Computed values

Calculations on CsCOF$_{3}$ (space group P2$_{1}$/c, #14) with r²SCAN+D4 yield a formation energy of -2.18 eV/atom.
Calculations on the (010) face of Cd$_{3}$Zn$_{2}$SeTe$_{4}$ (space group Imm2, #44) (film thickness 6.6 Å) with hybrid DFT (HSE06) yield a theoretical band gap of 1.97 eV.
With HISS, we obtain for BaRh$_{3}$Ge$_{2}$ (space group P6/mmm, #191) a density of states within about 0.4 eV of the Fermi level of 0.256 states/eV per atom.
With DFT (r2SCAN), we obtain for vysotskite (PdS) (space group P42/m) a formation energy of -0.48 eV/atom. When it is measured, the formation enthalpy is -75 kJ/mol (298 K, thermochemical tables).
Calculations on NpO (space group Fm$\bar{3}$m, #225) with DFT-LDA yield a net magnetic moment of 1.59 μB/atom.
Calculations on Ge$_{2}$Si$_{2}$C (space group Imm2, #44) with hybrid DFT (HSE06) yield a density of states within about 0.2 eV of the Fermi level of 0.038 states/eV per atom.
Calculations on the point defect Co$_{\mathrm{Sb}}$ in rhombohedral Sb$_{2}$Te$_{3}$ (1 in every 14 substituted) with PBEsol+DMFT yield a largest lasting moment of a d shell in the paramagnet of 0.269 μB and a largest instantaneous moment of a d shell of 1.330 μB.
With DFT (r2SCAN), we obtain for the (111) surface of NpH2 (space group Fm-3m) (5.9 Å film) (remark: not the ground state) a net magnetic moment of 1.40 μB/atom.
Calculations on the point defect W$_{\mathrm{K}}$ in cubic KTaO$_{3}$ (1 in every 8 substituted) with mTASK (remark: doubtful: the moment doesn't fit the electron count, so bands are partly filled on this k-mesh) yield a net spin moment of the cell of 3.741 μB and a largest spin moment on one atom of 3.234 μB.
With MACE-MPA-0 (machine-learned potential), we obtain for the point defect Pd$_{\mathrm{Cu}}$ in Ag$_{2}$CuSn (space group P4/mmm, #123) (1 in every 8 substituted) a substitution energy of -1.00 eV.
Calculations on a sheet of SnSb3Te6 with vdW-DF-cx yield a work function of 4.79 eV.
Calculations on the (010) face of MnTiVS$_{4}$ (space group Cm, #8) (film thickness 6.5 Å) with DFT (r2SCAN) yield a largest spin moment on one atom of 4.401 μB.
With hybrid DFT (HSE06), we obtain for the (110) face of Ti$_{2}$Pd$_{3}$ (space group Cmcm, #63) (film thickness 4.4 Å) a work function of 3.94 eV.
Calculations on the (11$\bar{2}$0) face of GdGa$_{2}$ (space group P6/mmm, #191) (film thickness 6.3 Å) with HSE12s yield a theoretical band gap of 0.00 eV.
Calculations on ordered Ca$_{3}$Ga$_{0.5}$Al$_{0.5}$ (space group I4/mmm, #139) with DFT (PBEsol) yield a lowest optical phonon at the zone centre (negative if imaginary) of 73.88 cm⁻¹.
With optB88-vdW, we obtain for Hf$_{3}$PtS$_{8}$ (space group P2/m, #10) (remark: doubtful: it includes the strain energy of another functional's geometry) a formation energy of -1.51 eV/atom.